Calculated properties

[GGA-PBE] GaSn2 (Fm-3m), on the lattice of AgSn2: calculated band gap = 0.00 eV
[WC] ordered PdGe0.25Si0.75 (P21): calculated band gap = 0.00 eV
[PBE+D3(BJ)] SrSnO3 (R-3): calculated band gap = 2.94 eV; vs measured: SrSnO3 (Pnma): optical gap 3.88 eV (298 K, direct allowed transition, undoped, UV-visible absorption)
[GW (G0W0 from PBE)] ZrS2 (Fd-3m): calculated band gap = 1.07 eV; vs measured: ZrS2 (1T octahedral layered, P-3m1): band gap 1.68 eV
[HSE06] In6PNAs2Sb2 (Cm), +1.2% shear strain between [100] and [010]: calculated band gap = 0.00 eV
[GW (G0W0 from PBE)] I-AuBr (I41/amd), +2% biaxial strain in the (110) plane: calculated band gap = 2.49 eV
[GW (G0W0 from PBE)] ordered Hg0.5Zn0.5S (P3m1): calculated band gap = 1.09 eV
[LDA] TaRe2Mo2P5 (Amm2), at 2.5 GPa: calculated band gap = 0.00 eV